| Crystal | Symmetry | Case | Theory | Calculated energy gap [eV] | expt. |
|---|---|---|---|---|---|
| Li2PtF6 | P42/mnm, tetragonal | +2% biaxial strain in the (001) plane | mBJ | 3.96 | - |
| ordered CuGa0.5Al0.5O2 | P2/m, monoclinic | on the lattice of Cu2InAlO4 | HSE06 | 2.48 | unstrained CuGa0.5Al0.5O2 (alloy, R-3m): band gap 2.84 eV (optical absorption) |
| InBN2 | P3m1, trigonal | - | HSE06@PBE | 1.88 | - |
| zinc-blende CdS | F-43m | - | PBE0@PBE | 2.61 | band gap 2.53 eV (zincblende, 0 K, direct) |
| CoNiGeSi | P21, monoclinic | -0.5% biaxial strain in the (010) plane | PBE | 0.00 | - |
| Ti3S5Se | - | 2D sheet | optB88-vdW | 0.00 | - |
| 1T-SnS2 | - | - | PBEsol0 | 2.59 | band gap 2.17 eV |
| Cu2H2OS | Pm, monoclinic | +1.6% biaxial strain in the (001) plane, other dimensions held | HSEsol | 1.34 | - |
| ScGe2SbS5 | - | sheet, -2% biaxial strain in its plane | HSE06 | 1.02 | - |
| Mg3Zn5O8 | Pm | - | HSE06@PBE | 3.40 | - |
| ScZr2Al | Fm-3m | - | rSCAN | 0.00 | - |
| Na3SbS4 | P-421c, tetragonal | at 3 GPa | HSE06@PBE | 2.91 | - |
| ZrTiO4 | Pc | - | PBEsol | 2.89 | ZrTiO4 (alloy, Pbcn): band gap 3.65 eV (diffuse reflectance at room temperature) |
| Li2NbSe2 | P-4m2, tetragonal | +1.6% biaxial strain in the (001) plane | rSCAN | 0.00 | - |
| VSiC2 | P3m1, trigonal | on the lattice of WSiC2 | AM05 | 0.00 | - |
| tetragonal HfO2 | - | - | rVV10 | 4.59 | HfO2 (monoclinic, P21/c): band gap 5.7 eV |
| Ba2ZrSnO6 | Fm-3m | - | HSE03 | 5.19 | BaZr0.5Sn0.5O3 (alloy, Pm-3m): band gap 4.2 eV (UV-vis diffuse reflectance at room temperature) |
| ZrTi3Si3Ge | Pm | -4.5% biaxial strain in the (001) plane | PBE | 0.00 | - |
| Pb2ZrTiO6 | P4mm | - | PBE | 1.80 | - |
| CaMgSn2 | P4/mmm | on the lattice of CaZnSn2 | LAK | 0.00 | - |
| ordered Sc0.5In0.5N | Pmm2, orthorhombic | -0.75% biaxial strain in the (001) plane | PBE | 1.34 | - |
| TiWNb5Ru7 | Amm2, orthorhombic | - | PBE | 0.00 | - |
| CoGe2 | Cmce | +1% biaxial strain in the (001) plane, other dimensions held | LDA (VWN) | 0.00 | unstrained CoGe2 (phase not stated): band gap 0 eV (metallic, no gap) |
| Cu3Se2 | Cmm2 | - | SCAN | 0.00 | - |